Simulation summary

With DFT (PBE), we obtain for tetragonal GeSc2Te4 [#119] a computed max. energy gap near EF of 0.236 eV and a computed HOMO-LUMO energy gap ΔEHL of 0.236 eV.
Calculations on Se on the Cl site (Se_Cl) (site 2 of 3) in orthorhombic BrCl5Cs6 [#65] (20% Se) with DFT (PBE) (remark: doubtful: the moment doesn't fit the electron count, so bands are partly filled on this k-mesh) yield a computed max. energy gap near EF of 3.321 eV and a computed HOMO-LUMO energy gap ΔEHL of 0.000 eV.
Calculations on KS [P-62m] with TPSS yield a computed max. energy gap near EF of 1.757 eV and a computed HOMO-LUMO energy gap ΔEHL of 1.757 eV.
With rev-vdW-DF2, we obtain for Ga on the Cd site (Ga_Cd) in monoclinic cadmium chloride (CdCl2) [#12] (1 in 12) a computed max. energy gap near EF of 2.110 eV and a computed HOMO-LUMO energy gap ΔEHL of 0.218 eV. As measured, undoped CdCl2 (R-3m) has a band gap of 6.4 eV (single crystal, near-normal-incidence reflectance).
Calculations on rhombohedral yttrium aluminum oxide (YAlO3) [#167] with HSE06 hybrid DFT yield a computed max. energy gap near EF of 6.749 eV and a computed HOMO-LUMO energy gap ΔEHL of 6.749 eV.
With rSCAN, we obtain for Nb on the Mo site (Nb_Mo) in 2H-MoS2 (under +1% of biaxial strain in the (0001) plane, 12.5% Nb) a computed max. energy gap near EF of 0.516 eV and a computed HOMO-LUMO energy gap ΔEHL of 0.000 eV.
Calculations on P substituting for Si in diamond cubic Si [Fd-3m] (3.12% P) with r2SCAN meta-GGA yield a computed max. energy gap near EF of 0.770 eV and a computed HOMO-LUMO energy gap ΔEHL of 0.000 eV. In experiments on undoped Si (Fd-3m), the band gap is 1.17 eV (indirect).
With HSE03, we obtain for a neutral Hg-on-S antisite (site 2 of 5) in Hg2Zn3S5 [P1] (30-atom cell) a computed max. energy gap near EF of 1.209 eV.
Calculations on P on the O site (P_O) in delafossite CuLaO2 (1 in 16) with DFT (PBE) yield a computed max. energy gap near EF of 1.366 eV and a computed HOMO-LUMO energy gap ΔEHL of 0.084 eV.
With HSE06+D3(BJ), we obtain for N substituting for O (next to 1 Ga and 3 Mg) in AlGaMgO4 [R3m] (25% N) a computed max. energy gap near EF of 1.133 eV, a computed HOMO-LUMO energy gap ΔEHL of 0.000 eV, a net spin magnetic moment per cell of 1 μ_B and a maximum site-projected spin moment of 0.718 μ_B.
Calculations on a neutral missing Na atom (v_Na) in trigonal sodium lithium fluoride (Na2LiF3) [#164] (24-atom cell) with DFT-LDA yield a computed max. energy gap near EF of 6.456 eV and a computed HOMO-LUMO energy gap ΔEHL of 0.000 eV.
With DFT-LDA, we obtain for rutile O2Ti [#136] a computed max. energy gap near EF of 1.736 eV and a computed HOMO-LUMO energy gap ΔEHL of 1.736 eV. In experiments on O2Ti (P42/mnm), the band gap is 3.0 eV (rutile, bulk).
With DFT (PBE), we obtain for Ca on the Li site (Ca_Li) in orthorhombic ordered Na0.5Li0.5C [#44] (1 in 8) a computed max. energy gap near EF of 2.994 eV and a computed HOMO-LUMO energy gap ΔEHL of 0.000 eV.
Calculations on a neutral missing F atom (v_F) (next to 6 Cs) in cubic ordered Cs0.75Rb0.25F [#221] (32-atom cell) with DFT (PBE) yield a computed max. energy gap near EF of 4.688 eV and a computed HOMO-LUMO energy gap ΔEHL of 0.000 eV.
With r2SCAN meta-GGA, we obtain for O on the N site (O_N) (site 3 of 4) in rhombohedral gallium scandium nitride (Ga5ScN6) [#146] (1 in 12) a computed max. energy gap near EF of 2.203 eV and a computed HOMO-LUMO energy gap ΔEHL of 0.000 eV.
With HSE06+D3(BJ), we obtain for monoclinic sodium bismuth oxide (Na3BiO4) [#13] (remark: doubtful) a computed max. energy gap near EF of 2.544 eV. When it is measured, the band gap is 2.61 eV (monoclinic, powder).